Computed values

crystal; symmetry; case; measured; functional; remark; result
ordered Sn0.5Ge0.5Se2; C2/m, no. 12; -; -; r2SCAN+D3(BJ); -; "distance from selenium to the closest atom in its first coordination shell 2.564 Å; longest Se bond length in the first coordination shell 2.694 Å"
Zr4Mo4Al3Ga; Amm2, no. 38; ε_biax = -1.2% in the (001) plane; -; PET-OMat-S (machine-learned potential); without LO-TO splitting; highest-frequency Γ mode without LO–TO splitting 366 cm⁻¹
Ba2BiTaO6; C2/m; +3% biaxial strain in the (100) plane, other dimensions held; Ba2BiTaO6 (R-3): band gap = 3.2 eV (film, 40 nm, optical absorption); DFT-LDA; -; calculated minimum direct band gap 2.412 eV
β-Si3N4; P63/m, no. 176; ε_biax = +1.5% in the (0001) plane; unstrained Si3N4 (P63/m): volume = 10.39 Å³/atom (200 K, diffraction); GGA-PBEsol; -; cell volume per atom 10.7 A^3/atom